## Pt2PdGa (space group P4/mmm)
LAK results
formation enthalpy: -0.44 eV per atom

## PtCd (space group P4/mmm)
DFT-r2SCAN results
DOS within ~0.2 eV of E_F: 0.256 states/eV per atom
Fermi velocity averaged over the Fermi surface: 10.66 10⁵ m/s
polarization-averaged intraband plasma energy: 7.255 eV
bare in-plane plasma frequency ω_p,ab: 6.729 eV
ħω_p,c: 8.206 eV
⟨ρλ⟩ (orientational average): 11.35 10⁻¹⁶ Ω m²

## BaCuSn (space group P-6m2)
DFT-HSE06 results
stiffness matrix element C13: 18.89 GPa
stiffness matrix element C33: 64.06 GPa
stiffness matrix element C44: 18.09 GPa
VRH Poisson's ratio: 0.355
longitudinal wave velocity of the polycrystalline aggregate: 3.152 km s⁻¹
transverse elastic wave velocity in the polycrystal: 1.494 km s⁻¹

## Ag2Zn5Al (space group I4/mmm)
DFT-r2SCAN results
a: 5.544 Å
c lattice constant: 7.862 Å
ρ: 7.827 g/cm³
average nearest-neighbor distance: 2.772 Å

## NiCuTe (space group F-43m), -3% isotropic strain within the (001) plane
PET-OMat-S (machine-learned potential) results
volume: 16.7 Å^3/atom

## CaPtGe (space group Imm2), at a pressure of 4.5 GPa
HSEsol results
volume: 18.5 Å^3/atom
experiment: CaPtGe (Pnma) at ambient pressure: volume 19.59 Å³/atom (diffraction)

## K2TaNbO6 (space group Imm2), -1% isotropic strain within the (010) plane
r²SCAN+rVV10 results
remark: doubtful: the cell's symmetry or starting geometry may have kept it from a lower structure
calculated smallest valence-to-conduction band gap at the same k-point: 2.218 eV

## Ga2Al2As3Sb (space group Cmm2), ε_[010] = +2%, uniaxial
GFN1-xTB (tight binding) results
lowest zone-centre optic mode frequency (negative when imaginary): 38.77 cm⁻¹

## CsIrTe2 (space group R-3m), ε_[0001] = +2.25%, uniaxial
r²SCAN+D3(BJ)-ATM results
remark: doubtful
static relative permittivity: 13.3

## stannite Cu2HgGeS4 (space group I-42m), ε_[110] = -1.5%, uniaxial
MACE-MPA-0 (machine-learned potential) results
lowest zone-centre optic mode frequency (negative when imaginary): 40.77 cm⁻¹

## TiRuRhIn (space group F-43m)
PET-MAD-S 1.6 (machine-learned potential) results
longitudinal wave velocity of the polycrystalline aggregate: 5.628 km s⁻¹
transverse elastic wave velocity in the polycrystal: 2.993 km s⁻¹
Debye temperature from elastic wave velocities: 400.6 K

## EuMnSbF (space group Pmmn)
N12 results
net spin moment: 0.00 Bohr magnetons per atom